DFT results

Zn2Hg3Cd3Se8 (Cmm2), ε_biax = +0.8% in the (001) plane
functional: PET-OMat-S (machine-learned potential)
mean atomic volume: 29 Å^3/atom

18R-ZnS (R3m), -1% uniaxial strain along [0001]
functional: PET-MAD-S 1.6 (machine-learned potential)
mean atomic volume: 19 Å^3/atom
experiment: unstrained ZnS (P63mc): volume 19.81 Å³/atom (diffraction)